Computed values

LDA run on LiF [Fm-3m] finished: volume = 7.4 Å³ per atom; vs measured: volume 8.17 Å³/atom (diffraction)
MACE-MPA-0 (machine-learned potential) run on AlGaIn2S6 [#146] finished: volume = 20.3 Å³ per atom
PET-OMat-S (machine-learned potential) run on AlIn3AsSb3 [R3m] finished: volume = 33.0 Å³ per atom
PBE run on wurtzite ZnS [P63mc] finished: volume = 20.2 Å³ per atom; vs measured: volume 19.81 Å³/atom (diffraction)
PET-OMAD-S (machine-learned potential) run on SiTa2 [#140] finished: volume = 15.8 Å³ per atom
r2SCAN run on K2WBr5Cl [I4mm] finished: volume = 30.3 Å³ per atom
PBEsol run on Hf3O8Ti [#71] finished: volume = 11.8 Å³ per atom
PBEsol run on Ge3Si [#115] finished: volume = 22.2 Å³ per atom
PET-MAD-S 1.6 (machine-learned potential) run on InP3Sb2 [#187] finished: volume = 26.1 Å³ per atom
PBE run on Br2CsK [#123] finished: volume = 38.3 Å³ per atom
SevenNet-0 (machine-learned potential) run on Ge3Si2Sn [#44] finished: volume = 24.1 Å³ per atom
r2SCAN run on CdTe2Zn [#156] finished: volume = 31.8 Å³ per atom